First-principles data

Crystal	Space group	System	measured	Method	Calculated band gap [eV]
Pt5Co2Sn	I4/mmm	at the lattice parameters of Ni5Co2Sn	-	MS-B86bl	0.00
ThCr2Si2-type BaPd2As2	I4/mmm	at 4.5 GPa	BaPd2As2 (I4/mmm) at ambient pressure: band gap = 0 eV (a metal, no gap)	DFT (PBEsol)	0.00